First-principles data

| formula | space group | functional | volume [Å³/atom] | observed |
|---|---|---|---|---|
| Sc2ZrO5 | Pnma | r2SCAN meta-GGA | 10.5 | - |
| beta-Cu2V2O7 | - | r2SCAN meta-GGA | 13.3 | volume 13.30 Å³/atom (diffraction) |
| LiCaSb | Pnma | r²SCANh | 24.6 | - |
| Ca2Pt2Zn | Immm | r²SCAN+rVV10 | 20.6 | - |
| BaSi4O9 | P-6c2 | r²SCAN+rVV10 | 12.2 | - |
| Fe13Pb2 | P-1 | r2SCAN meta-GGA | 13.4 | - |
| Ca3AlN3 | P21/c | r2SCAN meta-GGA | 14.5 | - |
| Co3PdO6 | P2/m | r2SCAN meta-GGA | 9.7 | - |
| Ag2HgSnTeSe3 | P1 | r2SCAN meta-GGA | 29.6 | - |
| ErAsTe | Pnma | rev-vdW-DF2 | 24.4 | volume 24.27 Å³/atom (153 K, diffraction) |
| Y5ZnTe4 | I4/m | r2SCAN meta-GGA | 28.8 | - |
| alpha-GeSe | Pnma | vdW-DF3-opt2 | 23.2 | volume 22.57 Å³/atom (diffraction) |
| SrPtCd4 | P-6m2 | r2SCAN meta-GGA | 23.3 | - |
| Hf2ZrSnN | Cmcm | r2SCAN meta-GGA | 17.8 | - |
| BaAg2SiS4 | I-42m | r2SCAN meta-GGA | 23.1 | - |
| Sr3InSbO7 | I4mm | HSE06 hybrid DFT | 14.6 | - |
| BaAlBO4 | Cm | HSE06 hybrid DFT | 13.5 | - |
| SrAs2O6 | P63/mcm | r²SCAN+rVV10 | 12.3 | - |
| Cu2MgGeTe4 | I-4 | r2SCAN meta-GGA | 28.4 | - |
| geikielite (MgTiO3) | R-3 | PBE0 | 10.2 | volume 10.26 Å³/atom (diffraction) |
| ZrMoP | P4/nmm | r2SCAN meta-GGA | 17.7 | - |
| MgPdBi | F-43m | r²SCAN+rVV10 | 22.2 | - |
| Tc5Si3 | I4/mcm | r2SCAN meta-GGA | 13.3 | - |
| NaCl-type BaO | - | r2SCAN meta-GGA | 21.3 | - |